Computed values

| formula | symmetry | case | method | result | measured |
|---|---|---|---|---|---|
| Zn2PI | P3m1 | - | PBE+D3(BJ) | calculated electronic band gap 0.81 eV | - |
| HfTe2 | P63/mmc | - | rev-vdW-DF2 | volume 30.3 Å³ per atom | - |
| orthorhombic TiNiSi | Pnma, #62 | (100) plane strained biaxially by +1.5% | PET-MAD-S 1.6 (machine-learned potential) | volume 13.3 Å³ per atom | unstrained TiNiSi (Pnma): volume = 13.19 Å³/atom (diffraction) |
| gamma-dimagnesium silicate | - | - | GGA-PBE | calculated minimum direct band gap 5.045 eV | Mg2SiO4 (forsterite, Pnma): band gap = 8.7 eV (300 K, normal-incidence specular reflectance) |
| NiAs-type beryllium selenide | - | - | GGA-PBEsol | G<sub>H</sub> 30.92 GPa; modulus of elasticity (Hill average) 83.71 GPa; E − E<sub>ZB</sub> 433.7 meV per atom; Poisson's ratio ν<sub>H</sub> in the Hill approximation 0.353 | - |
| stannite CZGeSe | I-42m, #121 | (001) plane strained biaxially by +2% | GGA-PBEsol | lattice strain perpendicular to the (001) planes -2.546 % | - |
| Sr<sub>3</sub>ZrSn<sub>2</sub>O<sub>9</sub> | Cmmm, #65 | (010) plane strained biaxially by -2% | GGA-PBEsol | m<sub>e</sub>* 0.32 m0 | - |
| TiTaNbN3 | P3m1 | - | GGA-PBEsol | DOS within ~0.2 eV of E<sub>F</sub> 0.415 states/eV per atom | - |
| Sb<sub>2</sub>OTe<sub>2</sub> | - | ultrathin sheet, biaxial strain ε<sub>∥</sub> = -1.5% | GGA-PBE | valence band maximum below the vacuum level 4.54 eV | - |
| Ta<sub>3</sub>Al<sub>2</sub>C<sub>3</sub>Si<sub>2</sub> | R3m, #160 | (10-10) plane strained biaxially by -0.75% | LDA | DOS within ~0.2 eV of E<sub>F</sub> 0.228 states/eV per atom | - |
| Pb<sub>3</sub>SeO<sub>6</sub> | Cmcm, #63 | external pressure of 1.5 GPa | r²SCAN | calculated electronic band gap 2.31 eV | - |
| P<sub>2</sub>MoO<sub>8</sub> | Pnnm, #58 | - | GGA-PBE | m<sub>e</sub>* 0.88 m0 | - |